Crystal	Space group	System	Method	Remark	Result	measured
GeSi<sub>2</sub>N<sub>4</sub>	P2<sub>1</sub>/m, No. 11	(001) biaxial strain, ε = -1%	PET-OMAD-S (machine-learned potential)	-	average volume per atom 10.9 Å3/atom	-
Sc<sub>2</sub>SeTe<sub>2</sub>	-	2D slab, uniaxial strain ε<sub>yy</sub> = +2.4%, y in-plane and ⊥ shortest lattice vector	DFT-PBE	-	calculated VBM–CBM gap 0.72 eV	-
TiZrBa<sub>2</sub>O<sub>6</sub>	P4mm, No. 99	(110) biaxial strain, ε = -3%	r2SCAN+rVV10	-	calculated VBM–CBM gap 2.90 eV	unstrained TiZrBa2O6 (alloy, Pm-3m): band gap 3.3 eV (diffuse reflectance)
W<sub>2</sub>SrBaO<sub>8</sub>	I-4, No. 82	-	DFT (LDA)	doubtful	CBM effective mass 1.88 m0	-
Al<sub>2</sub>GaInSc<sub>2</sub>N<sub>6</sub>	C2, No. 5	4 GPa	DFT-PBEsol	-	distance from gallium to the furthest atom in its first coordination sphere 2.286 Å; volume strain ε<sub>V</sub> -1.774 %	-
Zn<sub>3</sub>Cd<sub>2</sub>Mg<sub>2</sub>S<sub>7</sub>	R3m, No. 160	-	DFT-PBE	-	m<sub>h</sub>* (harmonic average over directions) 0.542 m0	-
Sc3Ga5BAl3N12	P31m	-2% biaxial strain in the (10-10) plane	PBE0	-	calculated E<sub>g</sub>^dir 4.219 eV	-
Ti3AlC2	P63/mmc	+1.5% biaxial strain in the (0001) plane	DFT-PBEsol	-	average volume per atom 12.7 Å3/atom	-
tantalum dioxide	Pa-3, No. 205	-	DFT (r2SCAN)	-	B<sub>0</sub> 291 GPa	-
Cr4TmC	P6/mmm, no. 191	-	DFT-PBE	-	lattice parameter a 5.115 Å; unit-cell edge length c 6.844 Å	-
CaGa4O7	C2/c	+1% biaxial strain in the (001) plane	DFT-PBE	-	energy relative to the unstrained structure 1.498 meV atom⁻¹; direction-averaged in-plane stress σ<sub>ip</sub> (positive for tension) 1.667 GPa	-
BaNiO3-type barium titanium sulfide	-	1.5 GPa	DFT-PBE	-	calculated VBM–CBM gap 0.00 eV	BaTiS3 (P63/mmc) at ambient pressure: band gap 0.27 eV (lowest infrared absorption edge)